Calculated properties

manganese mononitride [I4/mmm] | r2SCAN | density of states within about 0.4 eV of the Fermi level 0.299 states/eV per atom | shear modulus (Hill average) 129.5 GPa | Young's modulus (Hill average) 319.5 GPa | largest spin moment on one atom 3.611 μB | Poisson's ratio (Hill average) 0.234 | longitudinal speed of sound in a polycrystal 7.745 km/s [measured: MnN (theta-MnN, tetragonally distorted NaCl type, I4/mmm): ordered moment = 3.3 μB (for Mn, 300 K, neutron powder diffraction)]